[CAM-B3LYP+SOC] ordered Sr0.5Ca0.5CrO4 in I-4m2, No. 119: cell volume per atom = 14.6 Å³/atom
[PBEsol] Au2CuAgIn4Te8 in Amm2, +1% biaxial strain in the (001) plane: cell volume per atom = 31.9 Å³/atom
[MACE-MPA-0 (machine-learned potential)] BiNa2LaS4 in P2/m, No. 10: lowest q = 0 optical phonon frequency ν_opt (minus sign if imaginary) = 44.58 cm^-1
[PBEsol] GaFe in P4/mmm, on the lattice of PtFe: nearest-neighbor distance averaged over all atoms = 2.642 angstrom, average Ga-site bond length (12 nearest neighbors) = 2.661 angstrom
[LDA] L10 PtNi in P4/mmm, No. 123, +2.4% biaxial strain in the (100) plane, other dimensions held: density of electronic states g(E) within roughly 0.2 eV on either side of the Fermi level = 1.815 states/eV per atom, mean carrier speed at the Fermi energy = 2.832 10⁵ m/s, spin polarization near EF = -27.47 %, largest atomic spin magnetic moment = 0.527 μ_B, strain energy = 24.15 meV per atom, average in-plane stress (tensile positive) = 11.71 GPa; vs lab value: unstrained Ni0.5Pt0.5 (alloy, Fm-3m): ordered moment = 0.28 μB (for Ni, magnetic diffuse neutron scattering)
[r²SCAN] AlGeTaO6 in P42nm, No. 102: bulk modulus = 246 GPa
[EAM (force field)] NiAl8MoTa2 in P3m1, No. 156: arithmetic mean of the Voigt and Reuss shear moduli = 31.58 GPa, VRH Young's modulus = 86.32 GPa, C11 = 146.1 GPa, C12 = 81.75 GPa, C13 = 88.14 GPa, C33 = 164.9 GPa
[PET-OMat-S (machine-learned potential)] HfMnSb2 in P-3m1, No. 164: bulk modulus = 78 GPa
[GAM] In3Pt2Nd3 in P-62m, No. 189: spin polarization near EF = 83.77 %, largest atomic spin magnetic moment = 3.528 μ_B
[r2SCAN+SOC] PdCo in R-3m, No. 166, at 10 GPa: magnetization M = 1.12 μB/atom; vs lab value: PdCo (alloy, Fm-3m) at ambient pressure: saturation moment per atom = 1.165 μB (magnetic induction)
[PBEsol] Na2SnCl4I2 in I4/mmm: extinction coefficient k at 193 nm = 1.065
[HSE06] Si3Ge7 in I-4m2, +0.8% uniaxial strain along [100]: calculated bandgap = 0.86 eV
[PBEsol] CuEu2H6 in P-3m1, No. 164: C13 = 36.49 GPa, C33 = 129.8 GPa, C44 = 52.48 GPa, largest atomic spin magnetic moment = 6.513 μ_B, VRH Poisson's ratio = 0.235, speed of sound (longitudinal, polycrystalline) = 4.364 km/s
[r²SCAN] marcasite FeS2, +1.2% uniaxial strain along [010]: average electron effective mass = 1.54 m_0
[MS-B86bl] Co6Ta2B in Fm-3m, No. 225, spins ferromagnetic: heat of formation = -0.28 eV per atom
[r2SCAN+SOC] MnC18N5H16O4 in P-1, No. 2 (remark: doubtful): directionally averaged hole effective mass (harmonic mean) = 1.413 m_0
[HSE06] AlIr5 in P4/mmm, No. 123: calculated bandgap = 0.00 eV
[PBEsol] SnZrO4 in Pmm2, No. 25: heat of formation = -2.61 eV per atom
[r²SCAN] Pt5CoFe in R3m, No. 160, +0.5% uniaxial strain along [0001]: calculated bandgap = 0.00 eV
[MS2] ordered Ta2V3Sn0.5Si0.5 in P-3m1, No. 164: density of electronic states g(E) within roughly 0.4 eV on either side of the Fermi level = 1.050 states/eV per atom
[PBEsol] InMnTi2 in P4/mmm, No. 123, at 4 GPa: cell volume per atom = 15.2 Å³/atom
[LAK] Au3PO4 in P-43m: reflectance at 589 nm = 11.57 %, real refractive index (589 nm) = 1.870, extinction coefficient k at 589 nm = 0.471, real refractive index (193 nm) = 2.107, extinction coefficient k at 193 nm = 0.656
[PBEsol] Ir4FeSr2Ge3 in P-4m2, No. 115, -1.5% uniaxial strain along [110]: lattice parameter a = 4.171 angstrom, cell parameter along the c axis = 10.40 angstrom, D_calc = 11.18 g cm⁻³, nearest-neighbor distance averaged over all atoms = 2.618 angstrom, shortest Fe–X distance (X in the first shell) = 2.478 angstrom, distance from iron to the furthest atom in its first coordination sphere = 2.478 angstrom
[HSE06] TlHgCsCl6 in P312, No. 149: heat of formation = -1.05 eV per atom